| formula | space group | measured | method | remark | E_form [eV per atom] |
|---|---|---|---|---|---|
| Hf3S4Se2 | P3m1 | - | vdW-DF-cx | doubtful: it includes the strain energy of another functional's geometry | -1.6 |
| Al2O2Se | I4/mmm | - | MACE-MPA-0 (machine-learned potential) | - | -1.9 |
| ZrTiSe4 | P21/m | - | SevenNet-l3i5 (machine-learned potential) | - | -1.1 |
| CrMoC2S2 | P2/m | - | MACE-MPA-0 (machine-learned potential) | - | 0.5 |
| NbMn3Cu2O8 | P6_3mc | - | PBE+U | - | -1.9 |
| W4S2Se3Te3 | P3m1 | - | rVV10 | - | -0.3 |
| ScP | P63/mmc | ScP (Fm-3m): formation enthalpy = -1.78 eV/atom (298 K, Knudsen effusion at 1767-2209 K) | MACE-MPA-0 (machine-learned potential) | - | -1.3 |
| niobium pentoxide | Pbam | Nb2O5 (phase not stated): formation enthalpy = -455.2 kcal/mol (298 K, combustion calorimetry) | WC | doubtful: it includes the strain energy of another functional's geometry | -2.7 |
| zinc sulfide | P3m1 | ZnS (sphalerite, F-43m): formation enthalpy = -206 kJ/mol (298 K) | DFT-PBEsol | doubtful: it includes the strain energy of another functional's geometry | -0.8 |
| Al2AsSb | R3m | - | DFT (LDA) | - | -0.3 |
| In2Sc2BN5 | Cm | - | PET-OMat-S+D3(BJ) (machine-learned potential) | - | -0.7 |
| alpha-PbO2-type GeO2 | Pbcn | GeO2 (hexagonal, P3121): formation enthalpy = -537.6 kJ/mol, or -1.857 eV/atom | DFT-PBE | - | -1.6 |